r2SCAN meta-GGA run on NaYbSe2 (P6_3/mmc) finished: volume per atom = 25.0 Å³ per atom [expt.: NaYbSe2 (R-3m): volume = 24.67 Å³/atom (298 K, diffraction)]
PET-MAD-S 1.6 (machine-learned potential) run on MgCdScN (P2/c), superlattice, 2/2 stacking finished: volume per atom = 17.7 Å³ per atom
AM05 run on rock-salt CdS finished: theoretical band gap E_g = 0.17 eV [expt.: CdS (P63mc): band gap = 2.58 eV (at 1.3 K)]
HSE06 hybrid DFT run on HfZrNi2Cu2Al2 (P3m1), 1 + 1 superlattice finished: volume per atom = 14.9 Å³ per atom
HSE06 hybrid DFT run on CoPdSi2 (P2_1/m), superlattice, 1/1 stacking finished: theoretical band gap E_g = 0.00 eV
r2SCAN meta-GGA run on beta-ZnMoO4 finished: ΔE_f = -2.02 eV/atom [expt.: ZnMoO4 (P-1): formation enthalpy = -1139.7 kJ/mol, or -1.9687 eV/atom]
HLE17 run on SnPbO2 (P21/m), 4 + 4 superlattice finished: theoretical band gap E_g = 0.80 eV
r2SCAN meta-GGA run on Y4AlGaSn4 (Pmmm), superlattice, 1/1 stacking finished: ΔE_f = -0.67 eV/atom